thallium antimony telluride (C2/m); SevenNet-l3i5 (machine-learned potential); atomic volume 34.8 Å³ per atom; vs experiment: TlSbTe2 (R-3m): volume = 32.93 Å³/atom (diffraction)
TiBi$_2$ (101) surface (I4/mcm), 4.5 Å film; PBEsol+DMFT; largest long-lived d-shell local moment in the paramagnetic state 0.428 Bohr magnetons; max. instantaneous d moment 1.679 Bohr magnetons; quasiparticle mass renormalisation 1.332
Zr$_3$NbCu$_2$ (P4/mmm), neutral Cu vacancy defect, 24-atom cell, from the pure elements; DFT-HSE06 (remark: doubtful: it includes the strain energy of another functional's geometry); energy of formation 1.29 eV
15R-zinc sulfide (R3m), Br-on-S substitution (site 1 of 5), 1 in 15; rev-vdW-DF2; computed widest band gap in the vicinity of the Fermi level 1.781 eV; computed ε(lowest unoccupied) − ε(highest occupied) 0.000 eV; vs experiment: undoped ZnS (zincblende, F-43m): band gap = 3.54 eV (300 K, direct)
Sr3Ca4 (I4/mmm); WC; E$_f$ 0.00 eV/atom
YAsS$_4$ (P$\bar{1}$); HSE12; computed energy gap 2.92 eV
Mg$_{11}$YCu (C2/m); DFT-r2SCAN; a 5.728 Å; b 14.18 Å; unit-cell parameter c 7.600 Å
neptunium diarsenide (P4/nmm), neutral As vacancy defect (5-fold site), 24-atom cell; DFT-r2SCAN; DOS within ~0.4 eV of E$_F$ 0.659 states/eV per atom; spin polarization ratio near the Fermi energy 52.51 %; total spin moment per cell 25.2 Bohr magnetons; largest local magnetic moment (spin contribution) 3.301 Bohr magnetons
FeSi-type RuSi (P213); DFT-r2SCAN; a 4.708 Å; vs experiment: a = 4.703 Å (FeSi type)
YInAl$_2$N$_4$ (I$\bar{4}$), neutral Al vacancy defect (site 1 of 2), 40-atom cell, from the pure elements; DFT-r2SCAN; energy of formation 9.17 eV
IrPd2Zn5 (I4/mmm), (100) surface, 5.8 Å film; DFT-r2SCAN (remark: doubtful); DOS within ~0.2 eV of E$_F$ 0.331 states/eV per atom
Al$_2$Ge$_2$O$_7$ (P2$_1$/m), neutral Al-on-Ge antisite defect (site 1 of 2), 44-atom cell, from the pure elements; MACE-MPA-0 (machine-learned potential); energy of formation -3.26 eV
VIr2Al8 (Immm), (001) surface, 5.5 Å film; r2SCAN+SOC; DOS within ~0.2 eV of E$_F$ 0.621 states/eV per atom
Lu$_2$V$_2$SeO$_7$ (P1), middle pair; DFT-r2SCAN; computed widest band gap in the vicinity of the Fermi level 1.546 eV; computed ε(lowest unoccupied) − ε(highest occupied) 1.546 eV
NdY$_3$S$_6$ (001) surface (P2$_1$/m), 10.6 Å film; DFT-PBEsol; CBM depth below vacuum 4.47 eV
RbKPb$_2$As$_2$ (P3m1); HSEsol; computed widest band gap in the vicinity of the Fermi level 0.619 eV; computed ε(lowest unoccupied) − ε(highest occupied) 0.619 eV
ThNiSi (110) surface (I4$_1$md), 5.7 Å film; DFT-PBEsol; γ$_{surf}$ 1.71 J/m²
Ca$_7$CuPt$_2$O$_{12}$ (C2), In-on-Pt substitution, 1 in 4; DFT-PBEsol; total spin moment per cell 1 Bohr magnetons; largest local magnetic moment (spin contribution) 0.505 Bohr magnetons
KNi$_2$TeSe (Cmcm); HISS; DOS within ~0.4 eV of E$_F$ 0.286 states/eV per atom
Sc$_6$PtCu$_5$ (010) surface (Cmmm), 20.5 Å film; BLYP; DOS within ~0.2 eV of E$_F$ 0.799 states/eV per atom
Tl4SSe (C2/m); PET-OMat-S (machine-learned potential); E$_f$ -0.38 eV/atom
beta-germanium nitride (P6$_3$/m), Cu-on-Ge substitution, 1 in 18; MS0; total spin moment per cell 3 Bohr magnetons; largest local magnetic moment (spin contribution) 0.834 Bohr magnetons
BaZn$_2$AlSn (100) surface (I4mm), 6.9 Å film; DFT-r2SCAN; vacuum work function 3.57 eV
IrAsTe (P2$_1$3); DFT-HSE06; a 6.165 Å; mass density 11.19 g/cm³; average nearest-neighbor distance ⟨d$_{NN}$⟩ 2.535 Å; mean Te–neighbor distance (4 nearest neighbors) 2.617 Å; vs experiment: IrAsTe (pyrite-type derivative): density = 11.19 g/cm³ (298 K, X-ray density)
Hf$_{10}$Ga$_6$C (11$\bar{2}$0) surface (P$\bar{3}$1m), 7.9 Å film; DFT-r2SCAN; average nearest-neighbor distance ⟨d$_{NN}$⟩ 2.540 Å; separation of the film's two opposite outermost atomic planes 7.004 Å; shortest nearest-neighbor distance 2.218 Å
Sc$_5$In$_3$C$_4$S$_4$ (Cm); DFT-r2SCAN; mean Sc–neighbor distance (6 nearest neighbors) 2.520 Å; mean In–neighbor distance (6 nearest neighbors) 2.546 Å
Y$_4$N$_2$Te$_3$ (010) surface (C2/m), 6.1 Å film; DFT-r2SCAN; computed minimum direct band gap 0.834 eV
In$_2$AlN$_2$As (100) surface (Imm2), 7.3 Å film; rev-vdW-DF2; ionization potential (IP) 5.37 eV
Y$_2$Ir$_6$B (Fm$\bar{3}$m); PET-OMat-S (machine-learned potential); Poisson's ratio (Voigt–Reuss–Hill average) 0.281; longitudinal sound velocity v$_l$ (polycrystalline) 4.846 km/s; polycrystalline transverse sound velocity 2.672 km/s; elastic Debye temperature θ$_D$ 354.9 K
Rb$_4$KF$_5$ (100) surface (I4/mmm), 3.9 Å film; HISS+SOC; ionization potential (IP) 7.83 eV
GaAl$_7$P$_8$ (P$\bar{4}$2m), Hg-on-Al substitution (site 2 of 4), 1 in 14; DFT-r2SCAN; a 5.472 Å; unit-cell parameter c 11.09 Å; average of the 4 shortest interatomic distances from the doping site 2.532 Å; change in cell volume per atom 1.124 %
Hf$_6$TiN$_7$ (R$\bar{3}$m), Se-on-N substitution (site 1 of 4), 14.3% Se; r2SCAN+SOC; DOS within ~0.4 eV of E$_F$ 0.376 states/eV per atom